Simulation summary

* LiGdHg7Cd7Te8Se8 (P1): HSEsol E$_{form}$ -0.58 eV atom⁻¹
* Y$_{3}$WO$_{7}$ (Cmcm): r²SCAN+U E$_{form}$ -3.46 eV atom⁻¹
* LiZn$_{2}$GaO$_{4}$ (I$\bar{4}$): DFT-HSE06 E$_{form}$ -1.81 eV atom⁻¹
* Ba$_{3}$Si$_{2}$Te$_{2}$ (P2/c): r²SCANh E$_{form}$ -1.34 eV atom⁻¹
* KLa$_{2}$Te$_{3}$ (Immm): r²SCAN+rVV10 E$_{form}$ -1.74 eV atom⁻¹
* LiTlBa$_{2}$Mg$_{4}$W$_{2}$O$_{8}$(PO$_{4}$)$_{4}$ (R3): r²SCAN+rVV10 E$_{form}$ -2.67 eV atom⁻¹
* OsSiTe (P21/c): r²SCAN+rVV10 E$_{form}$ -0.06 eV atom⁻¹
* MgHgCd$_{2}$Se$_{4}$ (I$\bar{4}$2m): r²SCAN+rVV10 E$_{form}$ -0.78 eV atom⁻¹
* NaHf$_{4}$Cu$_{2}$Si$_{4}$As$_{2}$Se$_{2}$Cl (I4/mmm): r²SCAN+rVV10 E$_{form}$ -0.96 eV atom⁻¹
* C$_{2}$N$_{2}$Se (Cmce): r²SCAN+rVV10 E$_{form}$ 0.71 eV atom⁻¹
* Ag$_{2}$ZrO$_{3}$ (C2/m): DFT-HSE06 E$_{form}$ -1.79 eV atom⁻¹
* InSn4Bi (C2/m): DFT-r2SCAN E$_{form}$ 0.19 eV atom⁻¹
* CaSc$_{8}$SiS$_{10}$ (P1): DFT-r2SCAN E$_{form}$ -2.07 eV atom⁻¹
* Na$_{2}$TeO$_{2}$F$_{4}$ (P4$_{2}$/mnm): r²SCAN+rVV10 E$_{form}$ -2.19 eV atom⁻¹
* AuInO$_{2}$ (P6$_{3}$/mmc): DFT-r2SCAN E$_{form}$ -1.17 eV atom⁻¹
* As2SeS2 (P21/c): r²SCAN+rVV10 E$_{form}$ -0.15 eV atom⁻¹
* Al$_{34}$(NH)$_{4}$(NH$_{2}$)N$_{31}$ (Cm): DFT-r2SCAN E$_{form}$ -1.47 eV atom⁻¹
* AcInO$_{3}$ (Pnma): DFT-r2SCAN E$_{form}$ -2.79 eV atom⁻¹
* CuVO4 (C2/c): r²SCANh E$_{form}$ -1.61 eV atom⁻¹
* VFePt$_{2}$ (Pmmn): DFT-r2SCAN E$_{form}$ -0.55 eV atom⁻¹
* LaPrNi8Ru2 (C222): DFT-r2SCAN E$_{form}$ -0.14 eV atom⁻¹
* ZnTi2O4 (R3m): DFT-r2SCAN E$_{form}$ -2.73 eV atom⁻¹
* Ti2Ga5Ge (Cmmm): DFT-r2SCAN E$_{form}$ -0.36 eV atom⁻¹
* Ni$_{3}$Rh$_{2}$O$_{6}$ (C2/m): r²SCAN+U E$_{form}$ -1.00 eV atom⁻¹
* Si$_{3}$C$_{3}$H$_{4}$ (Imm2): r²SCANh E$_{form}$ -0.21 eV atom⁻¹
* Na$_{2}$O (disodium oxide) (Pnma): DFT-r2SCAN E$_{form}$ -1.30 eV atom⁻¹ [measured: Na2O (Fm-3m): formation enthalpy -418 kJ/mol (298 K, NIST-JANAF thermochemical tables)]
* AlNbTe2 (P-3m1): DFT-PBEsol E$_{form}$ -0.12 eV atom⁻¹
* GeNb$_{3}$N$_{4}$ (R$\bar{3}$m): DFT-r2SCAN E$_{form}$ -0.83 eV atom⁻¹
* Re$_{8}$Al$_{9}$Ge$_{7}$ (P4mm): DFT-r2SCAN E$_{form}$ -0.25 eV atom⁻¹
* Li$_{2}$W$_{5}$S$_{12}$ (P2): r²SCAN+rVV10 E$_{form}$ -0.90 eV atom⁻¹
* HfPt3Ag2 (P4mm): DFT-r2SCAN E$_{form}$ -0.66 eV atom⁻¹
* Al$_{4}$Si$_{33}$C$_{36}$ (P3m1), spin polarization neglected: DFT-r2SCAN E$_{form}$ -0.22 eV atom⁻¹